GFN1-xTB (tight binding) run on GaB4P5 (#160) finished: N(E) within ~0.4 eV of E_F = 0.018 states/eV per atom
HSEsol run on Mo3TiSe3Te5 (#1), antimony incorporated on the selenium sublattice (next to 1 Mo and 2 Ti), 1 in 6 finished: N(E) within ~0.4 eV of E_F = 0.302 states/eV per atom
rVV10 run on W3TaS7Se (#8) finished: N(E) within ~0.4 eV of E_F = 0.290 states/eV per atom
MS1 run on TaHf2Se4Te2 (#156) finished: N(E) within ~0.4 eV of E_F = 0.317 states/eV per atom
rev-vdW-DF2 run on LaAg2O4 (I41/a) finished: N(E) within ~0.4 eV of E_F = 0.479 states/eV per atom
HSE06 run on TlTe (thallium monotelluride) (#15), indium incorporated on the thallium sublattice, 1 in 16 (remark: doubtful) finished: N(E) within ~0.4 eV of E_F = 0.196 states/eV per atom
GGA-PBEsol run on NiRuY2 (#123), hafnium incorporated on the yttrium sublattice, 1 in 16 finished: N(E) within ~0.4 eV of E_F = 0.480 states/eV per atom
SCAN+rVV10 run on Ga3PdLa3Ge2 (#189) finished: N(E) within ~0.4 eV of E_F = 0.414 states/eV per atom
HSEsol run on fcc cobalt finished: N(E) within ~0.4 eV of E_F = 0.429 states/eV per atom, electron spin polarization in an energy window around E_F = -65.30 %, largest atomic spin magnetic moment = 2.004 μB [lab value: Co (cubic close-packed (fcc), nanocrystalline, Fm-3m): ordered moment = 1.8 μB (film, 21.6 nm, for Co, 300 K, SQUID magnetometry)]
r²SCAN run on ordered BaCu2As0.5Sb1.5 (#21), phosphorus incorporated on the antimony sublattice (4-fold site), 1 in 9 finished: N(E) within ~0.4 eV of E_F = 0.347 states/eV per atom
GGA-PBEsol run on CoCrO4 (cobalt chromate) (#63) finished: N(E) within ~0.4 eV of E_F = 0.510 states/eV per atom, electron spin polarization in an energy window around E_F = 22.35 %, largest atomic spin magnetic moment = 0.362 μB
HSEsol run on Hf2Si (dihafnium silicide) (#140), platinum incorporated on the hafnium sublattice, 1 in 16 finished: N(E) within ~0.4 eV of E_F = 0.409 states/eV per atom
r2SCAN+D3(BJ)-ATM+SOC run on ordered NbS0.5Se1.5 (#187) finished: N(E) within ~0.4 eV of E_F = 0.705 states/eV per atom
r2SCAN+SOC run on Cr3Si-type PtMo3, arsenic incorporated on the platinum sublattice, 1 in 8 finished: N(E) within ~0.4 eV of E_F = 0.869 states/eV per atom
GGA-PBEsol run on Bi5GaBa2 (#107), neutral gallium-site vacancy, 32-atom cell finished: N(E) within ~0.4 eV of E_F = 0.545 states/eV per atom
GGA-PBEsol run on ZrTiZnSi (F222) finished: N(E) within ~0.4 eV of E_F = 0.686 states/eV per atom
r²SCAN run on Ga4V2Mg (#139) finished: N(E) within ~0.4 eV of E_F = 0.500 states/eV per atom
r²SCAN run on In2Ti4Hf2C (#139), neutral hafnium interstitial, 36-atom cell finished: N(E) within ~0.4 eV of E_F = 0.834 states/eV per atom
r2SCAN-L run on Al2Au3Zr (#194), platinum incorporated on the gold sublattice (11-fold site), 1 in 18 finished: N(E) within ~0.4 eV of E_F = 0.424 states/eV per atom
HSE06 run on NbBaP2O8 (#12) (remark: doubtful: the average over energy may be far from the value at the Fermi level itself, and can even change the other way) finished: N(E) within ~0.4 eV of E_F = 0.172 states/eV per atom
r²SCAN run on Ni7As2Te (#139), zinc incorporated on the nickel sublattice (12-fold site), 14.3% Zn finished: N(E) within ~0.4 eV of E_F = 0.692 states/eV per atom
GGA-PBEsol run on In3S4 (#227), nickel incorporated on the indium sublattice (4-fold site), 8.33% Ni finished: N(E) within ~0.4 eV of E_F = 0.196 states/eV per atom
r²SCAN run on Co2RuLa (#160), barium incorporated on the lanthanum sublattice, 1 in 8 finished: N(E) within ~0.4 eV of E_F = 0.795 states/eV per atom, electron spin polarization in an energy window around E_F = -28.70 %, net spin magnetic moment per cell = 23.79 μB, largest atomic spin magnetic moment = 1.516 μB
r2SCAN+D3(BJ) run on TaHfCa2N4 (#10), neutral nitrogen interstitial, 32-atom cell finished: N(E) within ~0.4 eV of E_F = 0.191 states/eV per atom